{"formula": "WReS3Se", "sg": "P3m1", "xc": "r²SCAN+rVV10", "density of states within about 0.2 eV of the Fermi level [states/eV per atom]": 0.356, "spin polarisation near the Fermi level [%]": 60.53, "largest spin moment on one atom [μB]": 0.684}
{"formula": "ReMoS₄", "case": "two-dimensional structure, +1% uniaxial strain along a shortest lattice vector", "xc": "LDA", "density of states within about 0.2 eV of the Fermi level [states/eV per atom]": 0.532}
{"formula": "Al₂CuIr", "sg": "#123", "case": "-3% biaxial strain in the (100) plane", "xc": "PBEsol", "density of states within about 0.2 eV of the Fermi level [states/eV per atom]": 0.339}
{"formula": "AlCo₂Ti", "sg": "#123", "case": "+2% biaxial strain in the (001) plane", "xc": "PBEsol", "density of states within about 0.2 eV of the Fermi level [states/eV per atom]": 0.711, "mean Fermi velocity [10⁵ m/s]": 2.753, "largest spin moment on one atom [μB]": 0.000, "measured": "unstrained AlCo2Ti (Fm-3m): ordered moment = 0.35 μB (for Co)"}
{"formula": "PbAlBa", "sg": "#187", "xc": "rSCAN", "density of states within about 0.2 eV of the Fermi level [states/eV per atom]": 0.489, "mean Fermi velocity [10⁵ m/s]": 5.826}
{"formula": "Nb₂BiLiO₆", "sg": "#123", "xc": "PBE", "density of states within about 0.2 eV of the Fermi level [states/eV per atom]": 0.411}
{"formula": "Zr₂N", "sg": "#136", "case": "+2.4% uniaxial strain along [001]", "xc": "optB88-vdW", "density of states within about 0.2 eV of the Fermi level [states/eV per atom]": 0.540}
{"formula": "PtTi₃Si₄", "sg": "#6", "case": "-1% biaxial strain in the (001) plane", "xc": "revTPSS", "density of states within about 0.2 eV of the Fermi level [states/eV per atom]": 0.600}